Comparing methods with experiment: band gap

### Si-III
| source | value | notes |
|---|---|---|
| PBE0 | 0.00 eV | calculated |
| rev-vdW-DF2 | 0.00 eV | calculated |
| DFT-LDA | 0.00 eV | calculated |
| rSCAN | 0.00 eV | calculated |
| WC | 0.00 eV | calculated |
| HSE03 | 0.00 eV | calculated |
| HSE06 hybrid DFT | 0.00 eV | calculated |
| optPBE-vdW | 0.00 eV | calculated |
| experiment | 0.03 eV | far-infrared transmission |

### Ta7Fe3B8 (P6/mmm)
| source | value | notes |
|---|---|---|
| GGA-PBE | 0.00 eV | calculated |
| r2SCAN meta-GGA | 0.00 eV | calculated |
| experiment | 0 eV | metallic, no gap |

### EuIr2Si2 (I4/mmm)
| source | value | notes |
|---|---|---|
| PBEsol+U | 0.00 eV | calculated |
| GGA-PBEsol | 0.00 eV | calculated |
| GGA-PBE | 0.00 eV | calculated |
| HSE06 hybrid DFT | 0.00 eV | calculated |
| MGGAC | 0.00 eV | calculated |
| r2SCAN meta-GGA | 0.00 eV | calculated |
| PBEsol+SOC | 0.00 eV | calculated |
| experiment | 0 eV | a metal, no gap |

### quadruple perovskite Cs4Bi2CdCl12
| source | value | notes |
|---|---|---|
| rSCAN | 3.34 eV | calculated |
| r2SCAN meta-GGA | 3.39 eV | calculated |
| MS0 | 3.26 eV | calculated |
| GGA-PBEsol | 2.78 eV | calculated |
| HSE06 hybrid DFT | 3.86 eV | calculated |
| B3LYP | 4.28 eV | calculated |
| WC | 2.83 eV | calculated |
| r2SCAN+rVV10 | 3.33 eV | calculated |
| experiment | 3.33 eV | optical gap, powder, diffuse reflectance |
| experiment | 3.2 eV | optical gap, powder, diffuse reflectance |